Task: estimate the PBE result for Co$_2$InGe$_6$ (space group #127).
Answer: average volume per atom 17.0 Å^3/atom

Q: What does PBE give for PrLa$_3$Co$_8$P$_8$ (space group #123)?
A: The average volume per atom is 15.9 Å^3/atom.

Q: What does MACE-MPA-0 (machine-learned potential) give for NaBiSe$_2$ (space group #166)?
A: The average volume per atom is 27.7 Å^3/atom.

Q: What does PET-OMat-S (machine-learned potential) give for IrCo$_3$GeSi$_3$ (space group #146) (at 5 GPa)?
A: The average volume per atom is 11.7 Å^3/atom.

Q: What does PBE+D3(BJ) give for rock-salt NaF (space group #225)?
A: The average volume per atom is 12.5 Å^3/atom.
When it is measured, the volume is 12.44 Å³/atom (303 K, diffraction).

Q: What does PET-MAD-S 1.6 (machine-learned potential) give for Y$_2$ScBN$_4$ (space group #10)?
A: The average volume per atom is 12.2 Å^3/atom.

Q: What does PET-OMAD-S (machine-learned potential) give for ZrGeSi2O8 (space group C2/m) (+1.6% biaxial strain in the (001) plane)?
A: The average volume per atom is 9.6 Å^3/atom.

Q: What does PBE give for Er1 Ge12 Ni4 (space group Im-3, cubic)?
A: The average volume per atom is 17.3 Å^3/atom.

Q: What does PBE give for Ti2SiGe (space group C2/m) (-2.4% biaxial strain in the (010) plane)?
A: The average volume per atom is 15.1 Å^3/atom.

Q: What does LDA give for B2 LaZn?
A: The average volume per atom is 24.8 Å^3/atom.
Measurements on it find a volume of 26.37 Å³/atom (diffraction).

Task: estimate the WC result for CdTe (+2.4% biaxial strain in the (001) plane).
Answer: average volume per atom 34.4 Å^3/atom
Experiment gives unstrained CdTe (F-43m) a volume of 34.01 Å³/atom (diffraction).

Q: What does MACE-MPA-0 (machine-learned potential) give for Li4BaMgSi2 (space group Pmm2) (-2.4% biaxial strain in the (100) plane) (remark: doubtful: it relaxed to a cell whose proportions differ from the given one's by over 8%)?
A: The average volume per atom is 20.1 Å^3/atom.

Task: estimate the r²SCAN+D3(BJ) result for H (space group Cmmm) (remark: doubtful).
Answer: average volume per atom 13.6 Å^3/atom

Q: What does PET-OMat-S (machine-learned potential) give for Li2MnFeO4 (space group P2)?
A: The average volume per atom is 9.5 Å^3/atom.

Q: What does SCAN give for AlFe2Si (space group Fm-3m)?
A: The average volume per atom is 10.6 Å^3/atom.

Task: estimate the MACE-MPA-0 (machine-learned potential) result for ordered Hf$_{0.75}$Zr$_{0.25}$N (space group #12).
Answer: average volume per atom 11.8 Å^3/atom

Q: What does PBEsol give for Al$_2$S$_3$ (space group #9) (-4.5% biaxial strain in the (001) plane)?
A: The average volume per atom is 19.7 Å^3/atom.

Q: What does PET-OMat-S (machine-learned potential) give for ScZrIr$_4$ (space group #216)?
A: The average volume per atom is 17.0 Å^3/atom.

Task: estimate the PBE result for PrMn$_8$Co$_4$ (space group #139).
Answer: average volume per atom 12.8 Å^3/atom

Task: estimate the CHGNet 0.3.0 (machine-learned potential) result for Ir$_2$WTiO$_8$ (space group #6).
Answer: average volume per atom 11.2 Å^3/atom

Q: What does PBE+D3 give for SnS$_2$ (space group #227)?
A: The average volume per atom is 24.0 Å^3/atom.

Q: What does PBEsol give for InBSb$_2$ (space group #156) (+0.8% biaxial strain in the (11-20) plane)?
A: The average volume per atom is 25.5 Å^3/atom.

Task: estimate the SevenNet-0+D3(BJ) (machine-learned potential) result for high quartz (SiO$_2$).
Answer: average volume per atom 13.8 Å^3/atom
As measured, it has a volume of 13.23 Å³/atom (diffraction).

Q: What does SevenNet-l3i5 (machine-learned potential) give for BiNbSb2O10 (space group Pm)?
A: The average volume per atom is 14.7 Å^3/atom.